Simulation summary

compound  space group  experiment  method  longitudinal speed of sound [km/s]  transverse speed of sound [km/s]  Debye temperature [K]
gallium antimonide  -  longitudinal speed of sound = 4.26 km/s (298 K), transverse speed of sound = 2.52 km/s, Debye temperature = 266 K (referred to 0 K)  DFT-PBE  3.97  2.35  248
cadmium chromium selenide spinel  -  Debye temperature = 237 K (polycrystal, calorimetric, low-temperature heat capacity)  r2SCAN+D4  4.46  2.21  260
K  Im-3m  longitudinal speed of sound = 2600 m/s (bcc, 293 K), transverse speed of sound = 1230 m/s (at 12 MHz), Debye temperature = 90 K (approximate value)  revPBE  2.39  1.18  85.0
LuCoC2  Amm2, No. 38  Debye temperature = 444 K (orthorhombic CeNiC2-type, calorimetric, low temperature specific heat)  vdW-DF-cx  5.88  3.35  492
zirconium silicon sulfide  P4/nmm, No. 129  -  revTPSS  7.32  4.42  565
aluminum  -  longitudinal speed of sound = 6.42 km/s (298 K), transverse speed of sound = 3040 m/s (298 K, rolled), Debye temperature = 398 K (representative value)  r2SCAN+D3  7.50  4.07  541
sodium iodide  Fm-3m, No. 225  longitudinal speed of sound = 2.731 km/s (NaCl structure, polycrystal, derived from elastic constants and density, VRH average), transverse speed of sound = 1.518 km/s (NaCl structure, polycrystal, derived from elastic constants and density, VRH average), Debye temperature = 167 K (NaCl structure, 298 K, from elastic constants, from room-temperature elastic constants)  revPBE  2.56  1.46  145
thallium gallium telluride  I4/mcm, No. 140  Debye temperature = 155 K (TlSe type)  DFT-PBEsol  2.61  1.49  158
Ba  Im-3m  longitudinal speed of sound = 2.16 km/s, transverse speed of sound = 1160 m/s (295 K), Debye temperature = 110 K (compiled low-temperature limit)  optB88-vdW  2.15  1.25  101
germanium  -  longitudinal speed of sound = 5.295 km/s (cubic, 0 K), transverse speed of sound = 3.207 km/s (cubic, 0 K), Debye temperature = 373 K (calorimetric)  AM05  5.01  3.07  353
type-I clathrate K4Si23  -  Debye temperature = 577 K (type-I clathrate)  r2SCAN+D3  8.18  4.97  603
EuZn2P2  P-3m1, No. 164  -  vdW-DF3-opt2  4.66  2.67  327
B1 potassium fluoride  -  longitudinal speed of sound = 4.63 km/s (NaCl structure, polycrystal, derived from elastic constants and density, VRH average), transverse speed of sound = 2.609 km/s (rock salt, 298 K, Hill average of single-crystal constants, ultrasonic pulse), Debye temperature = 336 K (measured at about half the Debye temperature)  vdW-DF-cx  4.58  2.62  319
CeNi2Al3  P6/mmm  -  DFT-PBE  6.01  3.53  459
YbB6  Pm-3m  Debye temperature = 265 K  r2SCAN+rVV10  7.03  3.96  560
hexagonal rhenium diboride  -  Debye temperature = 738 K (polycrystal, 300 K, from elastic constants, resonant ultrasound spectroscopy)  DFT (LDA)  7.64  4.75  749
LaAu2Ge2  I4/mmm, No. 139  -  LAK  3.60  1.90  224
chalcopyrite cadmium germanium arsenide  I-42d, No. 122  longitudinal speed of sound = 3.78 km/s, Debye temperature = 257 K (chalcopyrite, 4.2 K, from elastic constants)  DFT (LDA)  4.32  2.33  265
K3Mo10O30  C2/m, No. 12  K0.30MoO3 (alloy, C2/m): Debye temperature = 320 K (calorimetric, low-temperature specific heat)  optB88-vdW  4.94  2.95  369
haydeeite (Cu3Mg(OH)6Cl2)  -  -  rVV10  5.03  2.80  413
H-phase Ti2AlC  -  longitudinal speed of sound = 8.59 km/s (polycrystal, resonant ultrasound spectroscopy), transverse speed of sound = 5.3 km/s (by ultrasonic pulse echo, on a polycrystal), Debye temperature = 732 K (polycrystal, from elastic constants, ultrasonic speeds of sound)  DFT (LDA)  8.69  5.42  750
Pd  Fm-3m  longitudinal speed of sound = 4540 m/s (fcc, 293 K), transverse speed of sound = 1.9 km/s (fcc), Debye temperature = 275 K (from elastic constants, elastic constants extrapolated to 0 K)  optB86b-vdW  4.58  2.02  273
skutterudite cobalt triantimonide  -  longitudinal speed of sound = 4.76 km/s (skutterudite, 298 K, 99% dense), transverse speed of sound = 2.8 km/s (skutterudite, 298 K, 95% dense), Debye temperature = 307 K (from the speed of sound)  DFT-PBEsol  4.83  2.86  332
marcasite-type iron diselenide  -  Debye temperature = 366 K (calorimetric)  AM05  6.08  3.72  485
half-Heusler titanium cobalt antimonide  F-43m, No. 216  longitudinal speed of sound = 5.691 km/s (half-Heusler, ceramic), transverse speed of sound = 3.23 km/s (half-Heusler, ceramic), Debye temperature = 416 K (polycrystal, from elastic constants, from speeds of sound)  rev-vdW-DF2  5.75  3.19  412
Ti2CS MAX phase  -  longitudinal speed of sound = 8.2 km/s (hexagonal 211 MAX phase, ceramic, 300 K, ultrasonic echo-pulse), transverse speed of sound = 5.2 km/s (hexagonal 211 MAX phase, ceramic, 300 K, ultrasonic echo-pulse), Debye temperature = 765 K (hexagonal 211 MAX phase, ceramic, calorimetric, specific heat)  BLYP  8.46  5.15  718
ThCr2Si2-type LaPd2As2  -  Debye temperature = 261 K (calorimetric, low-temperature specific heat)  DFT (LDA)  4.56  2.24  281
KOs2O6  Fd-3m, No. 227  Debye temperature = 280 K (β-pyrochlore)  revTPSS  6.07  3.53  476
potassium chloride  -  longitudinal speed of sound = 4.09 km/s, transverse speed of sound = 2.196 km/s (rock salt, single crystal, 298 K, Hill average of single-crystal elastic constants, ultrasonic pulse), Debye temperature = 240 K (single crystal, from elastic constants, from sound velocities)  MS2  4.06  2.28  234
beta-pyrochlore CsOs2O6  -  Debye temperature = 232 K (β-pyrochlore)  BEEF-vdW  5.68  3.33  443
magnesium oxide  -  longitudinal speed of sound = 9.696 km/s (rock salt, 293 K, Hill average of single-crystal constants, resonance), transverse speed of sound = 6.04 km/s (isotropic average), Debye temperature = 950 K (calorimetric, from low-temperature heat capacity)  r2SCAN+rVV10  9.88  6.17  962
ZnWO4  P2/c  -  revPBE+D3  5.19  2.54  376